Simulation summary

- Al1 Ba3 Ge2 In1 in Imm2: DFT-r2SCAN average Bader charge of Ba 1.18 e, average Bader charge of In -0.74 e, average Bader charge of Al 0.62 e, average Bader charge of Ge -1.71 e
- Fe1 Mn1 Si2 in P4/mmm: DFT-r2SCAN volume-normalized absorption cross section of a small nanosphere in water (400–700 nm) 12 μm²/μm³, volume-normalized absorption cross section of a small nanosphere in water (700–1350 nm) 9.0 μm²/μm³
- KPO3NH3 (monopotassium phosphoramidate) in P2_1/c: DFT-r2SCAN elastic constant C44 22.1 GPa, elastic constant C55 21.4 GPa, elastic constant C66 16.2 GPa, elastic constant C15 1.5 GPa, elastic constant C25 0.7 GPa, elastic constant C35 1.1 GPa
- Ni2 Y1 Zn5 in Immm: DFT-r2SCAN nearest-neighbour Ni–Zn distance 2.38 angstrom, nearest-neighbour Y–Ni distance 2.93 angstrom
- F7 Li1 O3 V3 in P1: r²SCAN+U ΔE_hull 32 meV/atom, D_calc 3.38 g cm⁻³
- Co2 H12 Ra3 in P-3m1: r²SCAN shifted to the HSE06 gap refractive index perpendicular to the c axis at 589 nm 1.95, refractive index along the c axis at 589 nm 1.94
- Br6 K1 Np1 Rb1 in P-31c: r²SCAN+U neptunium 5f band centre (filled states only, valence band top at zero) -0.93 eV, per-atom electron population of the occupied Br(4p) states 5.4, bromine 4p band centre (filled states only, valence band top at zero) -1.10 eV
- Cl5 Pu2 in C2/c: r²SCAN+U ΔE_hull 0.0 meV/atom, D_calc 6.06 g cm⁻³
- Co1 O4 Pt1 in Fdd2: r²SCAN+U (remark: metallic, and in good metals electrons carry most of the heat) B/G ratio 1.78, longitudinal speed of sound 6.23 km/s, shear-wave speed cs 3.53 km/s, mean sound velocity vm 3.93 km/s, Debye temperature 546 K, lower limit of lattice thermal conductivity 1.6 W m⁻¹ K⁻¹
- Al1 P2 Pd7 Te2 in I4/mmm: DFT-r2SCAN average volume per atom 18.0 Å3/atom
- Ag2 Br3 Cd1 I1 in P1: r²SCAN+rVV10 per-atom electron population of the occupied Ag(4d) states 9.9, silver 4d band centre (filled states only, valence band top at zero) -2.29 eV, per-atom electron population of the occupied Cd(4d) states 10, cadmium 4d band centre (filled states only, valence band top at zero) -7.98 eV, per-atom electron population of the occupied I(5p) states 5.5, iodine 5p band centre (filled states only, valence band top at zero) -1.94 eV
- LaTiIr in P4/nmm: DFT-r2SCAN formation energy from the elements -0.72 eV atom⁻¹
- Cu4 Rh3 Ti4 in Immm: DFT-r2SCAN per-atom electron population of the occupied Ti(3d) states 2.9, band center ε_3d − EF of occupied Ti states -2.33 eV, per-atom electron population of the occupied Rh(4d) states 8.4, band center ε_4d − EF of occupied Rh states -3.16 eV, per-atom electron population of the occupied Cu(3d) states 9.7, band center ε_3d − EF of occupied Cu states -3.44 eV
- Ge1 Ru3 Sc4 in R-3m: DFT-r2SCAN nearest-neighbour Sc–Ru distance 2.71 angstrom, nearest-neighbour Sc–Ge distance 2.82 angstrom
- Au1 Sc5 Se4 in I4/m: DFT-r2SCAN bare intraband plasma frequency ħω_p 2.00 eV, unscreened plasma energy (minimum over polarisation directions) 1.55 eV, lowest plasmon frequency 11.35 eV, −ε1/ε2 at 633 nm 0.22, αs (opaque sample) 50 %, visible transmittance T_vis at a film thickness of 10 nm 45 %
- Ir1 Si1 Zr4 in P4/mcc: DFT-r2SCAN ωp 2.55 eV, rms band velocity at the Fermi level 2.14 ×10⁵ m/s, product of electrical resistivity ρ and carrier mean free path λ 17.9 ×10⁻¹⁶ Ω m², smallest principal plasma frequency 2.37 eV, ωp,max 2.87 eV, figure of merit ρλ along the optimal transport axis 14.6 ×10⁻¹⁶ Ω m²
- B2 Ta2 V3 in C2/m: DFT-r2SCAN CIELAB lightness 77, CIELAB a* 1, b* (CIELAB color) 1, chroma in the CIE L*a*b* colour space 1
- Bi2 In1 S6 Tl3 in C2/m: r²SCAN shifted to the HSE06 gap+SOC long-wavelength refractive index 3.57, clamped-ion dielectric permittivity ε(∞) 12.7, refractive index at 589 nm 4.18, optical birefringence (λ → ∞) 0.160, birefringence (λ = 589 nm) 0.322, direct absorption onset at α = 1 μm⁻¹ 1.36 eV
- Al5 Rh6 Zr1 in Cmmm: DFT-r2SCAN computed band gap 0.00 eV
- SrAl2Si2O8 (strontium aluminosilicate) in P-3c1: r²SCAN shifted to the HSE06 gap refractive index perpendicular to the c axis at 589 nm 1.56, refractive index along the c axis at 589 nm 1.57; vs expt.: SrAl2Si2O8 (C2/c): refractive index 1.5871 (at 589 nm, greatest principal value, immersion)
- Ag3 Ni2 Y2 in Cmmm: DFT-r2SCAN EFG Vzz (Y) 2.25 ×10²¹ V/m², asymmetry parameter of the electric field gradient at Y 0.95, EFG Vzz (Ni) 5.19 ×10²¹ V/m², asymmetry parameter of the electric field gradient at Ni 0.65, unsigned quadrupole coupling constant (QCC) of Ni 20.3 MHz, highest NQR transition frequency for Ni 10.9 MHz
- F7 Ir1 Rb3 in Cm: DFT-HSE06 magnitude of the largest Ir magnetic moment within atomic spheres 0.54 μB
- BaCuIn3 in I4mm: DFT-r2SCAN shear modulus μ 28.5 GPa, elastic modulus 71.7 GPa, Poisson's ratio (μ) 0.26, D_calc 6.86 g cm⁻³, incompressibility K 49.3 GPa, universal elastic anisotropy index 0.49
- MnAlTeO6 in C2/c: r²SCAN+U hole effective mass along [101] 1.7 m_e, effective hole mass parallel to b 1.8 m_e, hole eff. mass (27° from a) 6.3 m_e